First-principles data

Q: What does r2SCAN meta-GGA give for trigonal PON (phosphoryl nitride) (P32)?
A: The average volume per atom is 11.2 Å³ per atom.

Q: What does r²SCAN+rVV10 give for NaBaAs (Pnma)?
A: The static dielectric constant κ is 18.4.

Task: estimate the vdW-DF-cx result for rhombohedral Mg4ZnSnSb2 (R3m).
Answer: average volume per atom 25.1 Å³ per atom

Q: What does r²SCAN+rVV10 give for Na2GeP2Se6 (C2/m)?
A: The formation enthalpy is -0.43 eV per atom.

Task: estimate the r2SCAN meta-GGA result for hexagonal Pd2Ge (P-62m).
Answer: theoretical density 10.50 g cm⁻³, signed distance to the hull of all other phases (positive above) -65 meV per atom, atomisation energy per atom 4.55 eV per atom and total density of states (TDOS) at EF 0.21 per eV per atom
As measured, it has a density of 10.69 g/cm³ (Fe2P type, X-ray density).

Task: estimate the r²SCAN+rVV10 result for rhombohedral K2Ga3Te4 (R-3m).
Answer: average volume per atom 33.7 Å³ per atom

Task: estimate the HSE06 hybrid DFT result for tetragonal MnGeP2 (manganese germanium phosphide) (I-42d).
Answer: largest site-resolved magnetic moment 4.20 Bohr magnetons, saturation magnetisation μ_0M_s 0.00 T and energy advantage of parallel spin alignment over the best alternative arrangement -115 meV per magnetic atom

Task: estimate the GGA-PBE result for cubic Nb4N3 (Pm-3m).
Answer: theoretical density 8.17 g cm⁻³, atomisation energy per atom 7.22 eV per atom and total density of states (TDOS) at EF 0.47 per eV per atom
In experiments on NbN0.75 (alloy, tetragonal, I4/mmm), the density is 8.32 g/cm³ (300 K, 42.9 at.% N).

Q: What does r²SCAN+D4 give for monoclinic YCI (C2/m)?
A: The average volume per atom is 24.9 Å³ per atom.
As measured, YCI (C2/m) has a volume of 24.03 Å³/atom (diffraction).

Task: estimate the HSE06+D3 result for monoclinic Bi2AlS4Br (C2/m).
Answer: magnetic moment per atom 0.00 μB/atom

Task: estimate the r2SCAN meta-GGA result for tetragonal Ar3Rb2K4Te3 (I4/mmm).
Answer: average volume per atom 37.7 Å³ per atom

Task: estimate the r2SCAN meta-GGA result for tetragonal VFeCoBe (P4/nmm).
Answer: magnetic moment per atom 0.01 μB/atom

Q: What does GGA-PBEsol give for cubic ScNbCo4 (F-43m)?
A: The magnetic moment per atom is 0.00 μB/atom.

Q: What does r²SCAN+U give for monoclinic NaWF4 (P2/c)?
A: The average volume per atom is 13.8 Å³ per atom.

Q: What does HSEsol give for monoclinic Rb2SiOS2 (C2/m)?
A: The calculated E_gap is 4.46 eV.

Q: What does HSE06 hybrid DFT give for rosiaite-type lead metaantimonate?
A: The magnetic moment per atom is 0.00 μB/atom.

Task: estimate the r2SCAN meta-GGA result for tetragonal Na4BaO3 (I-4m2).
Answer: theoretical density 3.40 g cm⁻³, signed distance to the hull of all other phases (positive above) 35 meV per atom and atomisation energy per atom 3.53 eV per atom

Q: What does r2SCAN meta-GGA give for orthorhombic Nb4Au (Fmmm)?
A: The average volume per atom is 17.8 Å³ per atom.

Task: estimate the r²SCAN+rVV10 result for trigonal BOF (boron fluoride oxide) (P3m1).
Answer: formation enthalpy -2.65 eV per atom
In experiments on B3O3F3 (phase not stated), the formation enthalpy is -2454 kJ/mol (298.15 K, solution calorimetry).

Task: estimate the HSE06 hybrid DFT result for orthorhombic LiAgNi2F6 (Immm).
Answer: calculated E_gap 4.21 eV

Task: estimate the GGA-PBE result for hexagonal CsTiCl3 (cesium trichlorotitanate(III)) (P-6m2).
Answer: magnetic moment per atom 0.00 μB/atom

Task: estimate the GGA-PBE result for triclinic Hf2WO7 (P-1).
Answer: theoretical density 8.53 g cm⁻³, signed distance to the hull of all other phases (positive above) 41 meV per atom and atomisation energy per atom 7.21 eV per atom

Task: estimate the r2SCAN meta-GGA result for Cu2Mn2GeTe4 (Fmm2).
Answer: formation enthalpy -0.19 eV per atom

Task: estimate the r2SCAN meta-GGA result for orthorhombic LiAlF4 (lithium aluminum tetrafluoride) (Pnc2).
Answer: bulk elastic modulus 76 GPa

Q: What does HSE06 hybrid DFT give for Li2SiF6 (P21212)?
A: The calculated minimum direct band gap is 11.03 eV.

Q: What does r²SCAN+rVV10 give for CuMnSeI (P3m1)?
A: The theoretical density is 5.29 g cm⁻³, the signed distance to the hull of all other phases (positive above) is 69 meV per atom and the atomisation energy per atom is 3.46 eV per atom.

Task: estimate the r2SCAN meta-GGA result for cubic Ba2TiReO6 (Fm-3m).
Answer: theoretical density 7.75 g cm⁻³, signed distance to the hull of all other phases (positive above) 2 meV per atom and atomisation energy per atom 6.21 eV per atom

Task: estimate the r2SCAN meta-GGA result for MgNiS4 (P21/c).
Answer: theoretical density 3.34 g cm⁻³ and atomisation energy per atom 3.75 eV per atom

Task: estimate the GGA-PBEsol result for monoclinic Na4Ba5Pd5 (Pm).
Answer: magnetic moment per atom 0.00 μB/atom

Q: What does GGA-PBE give for cubic BaSiF6 (barium fluosilicate) (F-43m)?
A: The formation enthalpy is -3.50 eV per atom.
In experiments on BaSiF6 (R-3m), the formation enthalpy is -2894 kJ/mol (298 K).

Task: estimate the r2SCAN meta-GGA result for rhombohedral KAuTe (R32).
Answer: average volume per atom 33.6 Å³ per atom
When KAuTe (P63/mmc) is measured, the volume is 30.36 Å³/atom (diffraction).

Q: What does GGA-PBE give for tetragonal Nd2O2Te (neodymium oxytelluride) (I4/mmm)?
A: The formation enthalpy is -2.85 eV per atom.